DFT results

Crystal & Space group & Case & experiment & Method & Remark & Highest Γ-point phonon frequency [1/cm] \\
\hline
hexagonal K₅LiSe₃ & P-62m & - & - & SevenNet-l3i5 (machine-learned potential) & without LO-TO splitting & 385 \\
tetragonal Mo₄TaTiW₂ & P4/mmm & - & - & LDA & without LO-TO splitting & 301 \\
GaS & - & sheet, +1.2% biaxial strain in its plane & - & LDA & without LO-TO splitting & 368 \\
hexagonal MgNa₂Sn & P6₃/mmc & +2% uniaxial strain along [0001] & - & WC & without LO-TO splitting & 248 \\
cubic Laves phase Al₂Lu & Fd-3m & - & - & r2SCAN & without LO-TO splitting & 430 \\
trigonal GaInN₂ & P3m1 & - & - & PBEsol & without LO-TO splitting & 680 \\
InAlAsSb & R3m & - & - & PBE+D3(BJ) & without LO-TO splitting & 353 \\
trigonal C₆Si₅Sn & P3m1 & - & - & PET-MAD-S 1.6 (machine-learned potential) & without LO-TO splitting & 931 \\
orthorhombic Al₂Zr & Fddd & - & - & PBE & without LO-TO splitting & 338 \\
h-BN & P6₃/mmc & -1.5% uniaxial strain along [0001] & unstrained BN (hexagonal, P63/mmc): highest zone-centre phonon = 1370 cm⁻¹ (Lorentz oscillator parameters from literature infrared data) & rev-vdW-DF2 & without LO-TO splitting & 1346 \\
tetragonal NiW & P4/mmm & +1.6% biaxial strain in the (001) plane & - & PBEsol & without LO-TO splitting & 212 \\
orthorhombic As₂InK₂Na & Ibam & - & - & r²SCAN+D3(BJ) & without LO-TO splitting & 218 \\
tetragonal AlLaSe₃ & I-4m2 & - & - & PET-OMat-S+D3(BJ) (machine-learned potential) & without LO-TO splitting & 363 \\
monoclinic BiO₅P & Cc & - & - & MACE-MPA-0 (machine-learned potential) & without LO-TO splitting & 1144 \\
orthorhombic GeSi₃ & Fmm2 & -0.5% uniaxial strain along [001] & Si0.75Ge0.25 (diamond-type random alloy, Fd-3m): highest zone-centre phonon = 502 cm⁻¹ (film, 300 K, Raman scattering) & PBEsol & without LO-TO splitting & 501 \\
gamma-InSe & R3m & at 1.5 GPa & InSe (gamma (layered), R3m) at ambient pressure: highest zone-centre phonon = 227 cm⁻¹ (Raman) & vdW-DF2 & without LO-TO splitting & 206 \\
monoclinic Bi₂Sb₂Se₃Te₃ & Cm & at 1.5 GPa & - & PBE+D3(BJ) & without LO-TO splitting & 177 \\
cubic HgSr & Pm-3m & - & - & SevenNet-l3i5 (machine-learned potential) & without LO-TO splitting & 68 \\
trigonal CaO₃Sr₂ & P-3m1 & - & - & SevenNet-0 (machine-learned potential) & without LO-TO splitting & 418 \\
Sr2ZrTiO6 & P4mm & - & - & PBE & without LO-TO splitting & 764 \\
orthorhombic Cd₂S₃Zn & Imm2 & at 6 GPa & - & PBE & without LO-TO splitting & 342 \\
orthorhombic Al₇Nb₃Ni₂ & Fmmm & - & - & PET-OMat-S (machine-learned potential) & without LO-TO splitting & 369 \\
trigonal S₃SeW₂ & P-3m1 & +1.2% biaxial strain in the (0001) plane & - & SevenNet-0+D3(BJ) (machine-learned potential) & without LO-TO splitting & 397 \\
tetragonal Ga₂InP₃ & I-4m2 & -2.4% uniaxial strain along [100] & - & r2SCAN & without LO-TO splitting & 371 \\